Crystal & Space group & System & Theory & Remark & Result & experiment \\
\hline
AlCo$_2$Ta & P4/mmm & - & PBE & doubtful: it includes the strain energy of another functional's geometry & E$_{form}$ -0.4 eV/atom & - \\
galena (lead monosulfide) & Fm$\bar{3}$m & (110) surface, 8.5 Å film & revPBE & doubtful: it includes the strain energy of another functional's geometry & surface energy σ 0.1 J/m2 & - \\
Sc$_3$Sb$_5$Te$_{12}$ & - & 2D slab & RPBE & doubtful & ionization potential 5.0 eV & - \\
Cd$_2$CaC$_3$N$_6$ & C2/m & oxygen atom occupying a nitrogen lattice site (site 1 of 2), 16.7% O & r2SCAN & - & a 6.223 Å; b-axis lattice constant 11.53 Å; c-axis length 5.429 Å; average nearest-neighbor distance at the doped site 1.217 Å; volume change per atom 8.438 % & - \\
Mn3Ga & P63/mmc & (0001) surface, 4.0 Å film & LDA & - & net magnetization 0.2 μB per atom & - \\
Nb2CSb MAX phase & P63/mmc & - & r2SCAN+SOC & - & density of states N(E) averaged over approximately E$_F$ ± 0.2 eV 0.502 states/eV per atom & - \\
BaNaP & P$\bar{6}$2m & - & PBE0@PBE & - & calculated VBM–CBM gap 2.2 eV & - \\
TiWO$_4$ & P2$_1$/c & (001) surface, 9.9 Å film & r2SCAN & - & calculated minimum vertical band gap 0.750 eV & - \\
W3Mo2 & C2/m & (100) surface, 19.2 Å film & r2SCAN & - & WF 4.4 eV & - \\
ZrTiN & Pmn21 & neutral Ti vacancy, 24-atom cell & PBE & - & density of states N(E) averaged over approximately E$_F$ ± 0.4 eV 0.650 states/eV per atom & - \\
NbWS$_2$Se$_2$ & P3m1 & - & GFN1-xTB (tight binding) & - & density of states N(E) averaged over approximately E$_F$ ± 0.4 eV 0.525 states/eV per atom & - \\
cubic niobium-three-tin & - & aluminum atom occupying a tin lattice site, 1 in 8 & PBEsol & - & energy of substitution 0.2 eV & - \\
In$_7$P$_2$As$_5$ & R3m & neutral arsenic-on-phosphorus antisite defect (site 2 of 2), 42-atom cell, from the pure elements & r2SCAN+D3(BJ) & doubtful: it includes the strain energy of another functional's geometry & defect formation energy -0.1 eV & - \\
TaCo2 & R-3m & neutral Ta-on-Co antisite (site 1 of 2), under +1% of biaxial strain in the (111) plane, 24-atom cell & PBEsol & - & density of states N(E) averaged over approximately E$_F$ ± 0.4 eV 1.307 states/eV per atom & - \\
wurtzite carborundum & - & (10$\bar{1}$0) surface, 8.0 Å film, hydrogen-capped & PBE & - & E$_{vac}$ − E$_{CBM}$ 2.0 eV & - \\
V$_2$Hf$_2$CN$_3$ & C2/m & - & LDA & - & calculated VBM–CBM gap 0.0 eV & - \\
hawleyite (cadmium monosulfide) & - & (110) surface, 12.4 Å film & PW91 & - & E$_{vac}$ − E$_{CBM}$ 4.4 eV & CdS (P63mc): electron affinity 4.8 eV (single crystal, photoemission) \\
Cu3Ti-type SnCu$_3$ & - & (100) surface, 4.3 Å film & r2SCAN & doubtful: it includes the strain energy of another functional's geometry & surface energy σ 1.0 J/m2 & - \\
silver tetrathioarsenate (Ag$_3$AsS$_4$) & P$\bar{4}$3m & bismuth atom occupying an arsenic lattice site, 1 in 4 & r2SCAN & doubtful & density of states N(E) averaged over approximately E$_F$ ± 0.4 eV 0.281 states/eV per atom & - \\
Hf$_2$S$_2$TeSe & P$\bar{1}$ & - & PBE+D3(BJ) & doubtful: it relaxed to a cell whose proportions differ from the given one's by over 8% & calculated VBM–CBM gap 0.2 eV & - \\
SnPb$_2$S$_2$Te & P3m1 & (11$\bar{2}$0) surface, 6.5 Å film & PBE & - & E$_{vac}$ − E$_{CBM}$ 3.9 eV & - \\
MnP-type nickel monogermanide & - & - & WC & - & density of states N(E) averaged over approximately E$_F$ ± 0.4 eV 0.311 states/eV per atom & - \\
CrTi$_2$Zr$_2$N$_5$ & Immm & (010) surface, 4.4 Å film & r2SCAN & - & WF 2.6 eV & - \\
CdMgO$_2$ & P4/mmm & - & PBE & doubtful: it includes the strain energy of another functional's geometry & ΔH$_{mix}$ relative to CdO (Fm$\bar{3}$m) and MgO (Fm$\bar{3}$m) 132.1 meV per atom & - \\
ZnO & F-43m & neutral O vacancy, 32-atom cell, Zn-rich & revPBE+D3(BJ) & doubtful: it includes the strain energy of another functional's geometry & defect formation energy 1.0 eV & - \\
Zn$_2$CdS$_3$ & I$\bar{4}$m2 & - & PBE & - & calculated minimum vertical band gap 1.538 eV & - \\
1T-platinum(IV) selenide & - & - & vdW-DF-cx & - & density of states N(E) averaged over approximately E$_F$ ± 0.2 eV 0.254 states/eV per atom & - \\
Cd2STe & Pmn21 & - & WC & - & E$_{form}$ -0.5 eV/atom & - \\
SiGe & P6$_3$mc & indium atom occupying a silicon lattice site (site 2 of 2), 1 in 16 & r2SCAN & - & energy of substitution 1.0 eV & - \\
InSc$_2$Y$_3$N$_6$ & - & thin film exposing the (010) face, about 7 Å thick ({110} on the underlying tetragonal axes), with Al for the outermost Y & HSE06 & doubtful: the step to a band edge, which was taken from another method's bands, may not hold here & calculated minimum vertical band gap 1.058 eV & - \\
wurtzite GaP & P63mc & (10-10) surface, 13.3 Å film & PBEsol & - & calculated VBM–CBM gap 1.2 eV & GaP (P63mc): band gap 2.19 eV (nanostructure, film, 10 K, photoluminescence excitation) \\
CoNiGeSi & Pmn21 & (010) surface, 10.6 Å film & PW91 & - & WF 4.7 eV & - \\